Computed values

Compound	Symmetry	Case	Method	Remark	Result	observed
Ti2SiC	P4/mmm	-1% uniaxial strain along [100]	SevenNet-l3i5 (machine-learned potential)	without LO-TO splitting	maximum zone-center phonon frequency (no LO-TO splitting) 527 cm-1	-
CSi2Ge2	Cm, No. 8	-	PET-MAD-S 1.6 (machine-learned potential)	-	bulk elastic modulus 107 GPa	-
ScGe2	Cmcm, No. 63	+1% biaxial strain in the (001) plane	r2SCAN meta-GGA	-	lattice parameter along the a axis 3.913 Å; cell parameter along the b axis 15.18 Å; c-axis length 3.765 Å; calculated density 5.651 g cm⁻³; mean distance to the closest neighbouring atom 2.684 Å; minimum first-shell coordination distance d_min of Sc 2.809 Å	-
Sc2NiAl	P4/mmm, No. 123	-	DFT (PBEsol)	-	elastic stiffness coefficient c13 81.09 GPa; elastic stiffness coefficient c33 105.0 GPa; elastic stiffness coefficient c44 64.28 GPa; Drude ħω_p (rms average over x, y and z) 3.553 eV; intraband plasma frequency ωp (E ∥ ab) 4.029 eV; ωp ∥ c 2.324 eV	-
AuCl	I41/amd, No. 141	-	r2SCAN meta-GGA	-	lattice parameter along the a axis 6.909 Å; c-axis length 8.624 Å; calculated density 7.500 g cm⁻³	a = 6.734, c = 8.674 Å (single crystal), density = 7.6 g/cm³
B3PAsSb	Cm, No. 8	-	r2SCAN meta-GGA	-	bulk elastic modulus 135 GPa	-
NbAu4	I4/m, No. 87	-2.4% uniaxial strain along [001], other dimensions held	HSE06 hybrid DFT	-	average DOS within approximately ±0.2 eV of the Fermi level 0.635 states/eV per atom; energy relative to the unstrained structure 7.371 meV atom⁻¹; axial stress under uniaxial loading (tensile positive) -5.753 GPa	-
Cd2ZnS2Te	P3m1, No. 156	-	HSE06 hybrid DFT	-	V/N 26.6 Å³/atom	-
CoPd7	Fm-3m, No. 225	-	PET-OMat-S (machine-learned potential)	-	bulk elastic modulus 157 GPa	-
Cd2HgZnSTe3	Amm2, No. 38	-	r2SCAN meta-GGA	-	mean Hg–neighbor distance (4 nearest neighbors) 2.774 Å	-
orthorhombic SiS2	-	+1.5% uniaxial strain along [100]	HSE06+D3	-	calculated lowest direct band-gap energy E_dir 4.486 eV	-
Ba4SSe3	Cmmm, No. 65	-	r2SCAN meta-GGA	-	calculated band gap Eg 2.41 eV	-
Ba2Al3Si	P-6m2, No. 187	on the lattice of Ba2Ga3Si	DFT (PBEsol)	-	bulk resistivity × MFP, c direction 78.00 10⁻¹⁶ Ω m²	-
K2TeSOF4	Cm, No. 8	on the lattice of Rb2TeSOF4	DFT (PBEsol)	without LO-TO splitting	maximum zone-center phonon frequency (no LO-TO splitting) 782 cm-1	-
ZrTiPd	P4/nmm	+0.8% biaxial strain in the (001) plane	r2SCAN meta-GGA	-	relative change in the (001) interplanar spacing -1.212 %	-
YHfB4	P6/mmm, No. 191	-	HSE06 hybrid DFT	-	lowest zone-center optical phonon frequency (negative if imaginary) 174.1 cm-1	-
Hf2VCN2	Cm	-	DFT (PBEsol)	-	lowest zone-center optical phonon frequency (negative if imaginary) 108.8 cm-1	-
Ba4BiAs3O10	P1, No. 1	-	HSE06 hybrid DFT	-	calculated band gap Eg 3.45 eV	-
Zr2O	P-3m1, No. 164	-	mBEEF	-	V/N 16.0 Å³/atom	-
AuNiO2	R-3m, No. 166	-	HSE06 hybrid DFT	-	V/N 11.5 Å³/atom	-
CrGa2S4	P-3m1, No. 164	+0.75% biaxial strain in the (0001) plane	DFT-LDA	-	total magnetic moment per atom 0.47 μB per atom	-
Mg4SnSiO8	F-43m	-	rMS-RPBEl	-	conduction-band effective mass 0.33 mₑ	-
Pb4S2SeTe	I-42m, No. 121	-	HSE06 hybrid DFT	-	calculated lowest direct band-gap energy E_dir 1.172 eV	-
MgWS4	P2/c	-4.5% biaxial strain in the (100) plane	r2SCAN meta-GGA	-	V/N 19.7 Å³/atom	-
MnNi3Ga2	P-3m1	-	SevenNet-0 (machine-learned potential)	-	lowest zone-center optical phonon frequency (negative if imaginary) 79.19 cm-1	-
HfWTi2Si4	Pmm2	-	optB88-vdW	-	average DOS within approximately ±0.2 eV of the Fermi level 0.581 states/eV per atom	-
RuO2	P42/mnm	+5.4% shear strain between [110] and [001]	MVS	-	average DOS within approximately ±0.2 eV of the Fermi level 0.554 states/eV per atom	-
CaYSi2	Amm2, No. 38	-	PET-OMAD-S (machine-learned potential)	-	heat of formation -0.73 eV atom⁻¹	-
Na2BiOF5	I4mm, No. 107	-	TASK	-	calculated band gap Eg 3.09 eV	-
Ni2PtCo	P4/mmm	-	DFT (PBEsol)	-	bulk elastic modulus 239 GPa	-
BaNiLiGa	R3m, No. 160	-	PET-OMat-S (machine-learned potential)	-	lowest zone-center optical phonon frequency (negative if imaginary) 46.78 cm-1	-
Mg2Zn2S3Te	Amm2, No. 38	-3.6% uniaxial strain along [010], other dimensions held	r2SCAN meta-GGA	-	calculated lowest direct band-gap energy E_dir 1.688 eV	-